Calculated properties

We ran GGA-PBE on CuCdSn2O4 [#38] and found that its volume is 16.0 Å³ per atom.

When cubic SbNa3 is calculated with HSE06@PBE, the calculated band gap is 1.11 eV. In the lab, SbNa3 (hexagonal, Na3As type, P63/mmc) shows a band gap of 1.1 eV (n-type).

We ran GGA-PBE on Co3NiSiGe [#6] (+3% biaxial strain in the (010) plane) and found that its calculated band gap is 0.00 eV.

We ran BKS (force field) on high quartz (SiO2) (+2% biaxial strain in the (10-10) plane) and found that its energy relative to the unstrained cell is 7.972 meV/atom and its mean in-plane stress, positive in tension is 4.601 GPa.

We ran GGA-PBE on InCuO [#28] (at 4 GPa) and found that its volume is 15.9 Å³ per atom.

When a nanosheet of GeBi2Se2Te2 is calculated with DFT-LDA (remark: doubtful), the ionization potential is 5.88 eV.

We ran GGA-PBEsol on TiAl [#187] (-2% biaxial strain in the (0001) plane) and found that its strain normal to the (0001) plane is 1.072 %.

We ran DFT-LDA on GeSn2ZnO4 [Imm2] (at 3 GPa) and found that its hole mass (harmonic mean over directions) is 0.781 m_e.

We ran GGA-PBE on K2TiF6 [#164] (+4.5% shear strain between [11-20] and [1-100]) and found that its energy relative to the unstrained cell is 1.611 meV/atom and its shear stress is 0.740 GPa.

We ran GGA-PBE on TiCoIrAl [#99] and found that its Drude plasma energy (along c) is 3.453 eV, its resistivity times mean free path, ρλ (mean over directions) is 18.34 10⁻¹⁶ Ω m², its resistivity times mean free path, ρλ (in the basal plane) is 20.94 10⁻¹⁶ Ω m² and its resistivity times mean free path, ρλ (along c) is 14.68 10⁻¹⁶ Ω m².

We ran GGA-PBEsol on HfSc3N4 [#221] and found that its lattice constant a is 4.468 Å, its density is 6.875 g/cm³ and its mean distance to the nearest neighbour is 2.234 Å.

When InAlO3 [#167] is calculated with PW91, the elastic constant C13 is 82.82 GPa, the elastic constant C33 is 293.1 GPa, the elastic constant C44 is 91.98 GPa, the Poisson's ratio (Hill average) is 0.278, the longitudinal speed of sound in a polycrystal is 7.118 km/s and the transverse speed of sound in a polycrystal is 3.946 km/s.

When TaNb3S8 [#10] is calculated with GGA-PBEsol, the lattice constant a is 6.211 Å, the lattice constant b is 3.293 Å, the lattice constant c is 11.09 Å, the density is 5.243 g/cm³, the mean distance to the nearest neighbour is 2.419 Å and the β of the conventional cell is 90.05 °.

When delta-HfN is calculated with revTPSS, the volume is 11.5 Å³ per atom. Experiment gives it a volume of 11.53 Å³/atom (diffraction).

When Zr2Ti4NbN7 [#166] (+1% biaxial strain in the (0001) plane) is calculated with GGA-PBE, the volume is 10.6 Å³ per atom.

When Si3CO8 [#1] is calculated with GGA-PBEsol (remark: doubtful), the hole mass (harmonic mean over directions) is 4.654 m_e.

When CdSnO2 [#129] (at 1.5 GPa) is calculated with r²SCAN+D3(BJ), the mean electron effective mass is 0.48 electron masses.

When CsSrI3 [#8] is calculated with MACE-MPA-0 (machine-learned potential), the volume is 54.8 Å³ per atom.

When MoPt2 [#71] (+2.4% biaxial strain in the (001) plane) is calculated with GGA-PBE, the lattice constant a is 2.846 Å, the lattice constant b is 4.068 Å, the lattice constant c is 8.236 Å, the density is 16.93 g/cm³, the mean distance to the nearest neighbour is 2.727 Å and the shortest distance from Pt to its first shell of neighbours is 2.708 Å. In experiments on MoPt2 (Immm), a = 2.748, b = 3.915, c = 8.238 Å (diffraction, on the paper's own axes).

We ran GLLB-SC on alpha-GeSe [#62] (-1% biaxial strain in the (100) plane) and found that its calculated band gap is 1.28 eV. As measured, unstrained GeSe (Pnma) has a band gap of 1.0 eV (single crystal, optical absorption).

We ran SevenNet-l3i5 (machine-learned potential) on CoPt2Cu [I-4m2] and found that its elastic constant C44 is 78.21 GPa and its Poisson's ratio (Hill average) is 0.401.

When tetragonal SiS2 [#122] is calculated with PBEsol0, the calculated smallest direct gap is 4.558 eV.

When Nd2V2O7 [Fd-3m] (-1.5% biaxial strain in the (001) plane) is calculated with GGA-PBEsol, the volume is 11.5 Å³ per atom.

We ran GGA-PBE on BaSnO2S [P4/mmm] (at 2.5 GPa) and found that its volume is 18.1 Å³ per atom.